GaBP<sub>2</sub> in P3m1, #156
functional: DFT (PBE)
elastic constant C<sub>13</sub>: 35.00 GPa
elastic constant C<sub>33</sub>: 292.9 GPa
elastic constant C<sub>44</sub>: 67.07 GPa
Poisson's ratio (Voigt–Reuss–Hill average): 0.194
Vickers hardness H<sub>V</sub> from an empirical formula: 11.98 GPa
speed of sound (longitudinal, polycrystalline): 7.547 km/s

Al<sub>3</sub>NP<sub>2</sub> in P3m1, #156
functional: PBEsol+D3(BJ)
remark: doubtful: the gap is so narrow that the bands may be crossed or inverted
theoretical energy gap: 0.10 eV

δ′-niobium nitride in P6<sub>3</sub>/mmc, #194, pressure: 12 GPa
functional: r2SCAN meta-GGA
cell volume per atom: 10.3 Å³/atom
experimental value: NbN (P63/mmc) at ambient pressure: volume 10.55 Å³/atom (diffraction)

potassium lanthanum sulfide (KLaS<sub>2</sub>) in R-3m, #166, biaxial ε<sub>∥</sub> = +1.5%, (0001) plane
functional: r2SCAN meta-GGA
theoretical energy gap: 3.08 eV
experimental value: KLaS2 (R-3m): band gap 3.82 eV (doped, band edge in photoluminescence excitation)

Al<sub>2</sub>GaN<sub>3</sub> in Immm, #71
functional: PBEsol on HSE06 bands + spin-orbit coupling
electron mobility averaged over all directions at room temperature: 497.7 cm2/V·s
Tr(μ<sub>h</sub>)/3 at room temperature: 126.4 cm2/V·s

zinc-blende CdSe in F-43m
functional: PBEsol on HSE06 bands + spin-orbit coupling
electron mobility averaged over all directions at room temperature: 750.9 cm2/V·s
Tr(μ<sub>h</sub>)/3 at room temperature: 50.04 cm2/V·s
experimental value: electron mobility 500 cm²/(V s) (β, single crystal, 300 K, largest measured, nearly pure), hole mobility 10 cm²/(V s) (zincblende, intrinsic)

w-aluminum nitride, biaxial ε<sub>∥</sub> = +1%, (0001) plane
functional: PET-MAD-S 1.6+D3(BJ) (machine-learned potential)
direction-averaged lattice contribution to the thermal conductivity at room temperature: 271.2 W/(m·K)
κ<sub>L</sub> (⊥ c, 300 K): 271.3 W/(m·K)
κ<sub>ph</sub> ∥ c at room temperature: 271.0 W/(m·K)
κ<sub>l</sub>,avg (300 K, no isotope scattering): 271.5 W/(m·K)
experimental value: unstrained AlN (2H, P63mc): thermal conductivity 2.85 W/(cm K); unstrained AlN (wurtzite, P63mc): thermal conductivity 2.85 W/(cm K) (300 K, highest measured value)

ZrSiC2 in P3m1, +2.4% uniaxial strain along [11-20]
functional: r2SCAN meta-GGA
remark: doubtful
harmonic average of the effective mass of holes over crystal directions: 0.339 m_0

magnesium germanium nitride (MgGeN<sub>2</sub>) in R3m, #160
functional: DFT (PBEsol)
remark: without LO-TO splitting
highest-frequency Γ mode without LO–TO splitting: 825 1/cm

ScAlN<sub>2</sub> in P3m1, #156, constrained to the GaAlN<sub>2</sub> lattice
functional: DFT-LDA
harmonic average of the effective mass of holes over crystal directions: 1.732 m_0

TaGa<sub>3</sub> in Pm-3m, #221
functional: PET-OMAD-S (machine-learned potential)
cell volume per atom: 15.7 Å³/atom
experimental value: TaGa3 (I4/mmm): volume 16.05 Å³/atom (diffraction)

blue gold (AuIn<sub>2</sub>), ε_[110] = +2%, uniaxial
functional: DFT (PBEsol)
ρ: 10.08 g/cm^3
mean nearest-neighbour distance: 2.825 Å
shortest In–X distance (X in the first shell): 2.825 Å
maximum distance from In to its first-shell neighbors: 2.850 Å
average lateral strain: -0.596 %
experimental value: unstrained AuIn2 (Fm-3m): density 10.3 g/cm³